With MACE-MPA-0 (machine-learned potential), we obtain for the V_Al^{×} defect (site 3 of 5) in trigonal Al5N6Sc (P3m1) (48-atom cell, from the pure elements) a ΔEf of 8.4 eV. Calculations on the orthorhombic MgRhSi2 (010) surface (Cmcm) (13.4 Å film) with r2SCAN yield a mean nearest-neighbor separation of 2.493 angstrom, a film thickness (nucleus to nucleus) of 12.10 angstrom and a separation of the closest pair of atoms of 2.443 angstrom. Calculations on As substituting for Se in Sr2Cu2ZnO2Se2 (I4/mmm) (25% As) with HSE06 yield a calculated largest Eg near the Fermi energy of 1.629 eV and a calculated HOMO-LUMO energy gap ΔEHL of 0.000 eV. In the lab, undoped Sr2Cu2ZnO2Se2 (I4/mmm) shows a band gap of 2.16 eV (powder, diffuse reflectance). With PBEsol, we obtain for the tetragonal MnPrSi (100) surface (P4/nmm) (3.9 Å film) a mean nearest-neighbor separation of 2.549 angstrom, a film thickness (nucleus to nucleus) of 2.216 angstrom and a separation of the closest pair of atoms of 2.369 angstrom.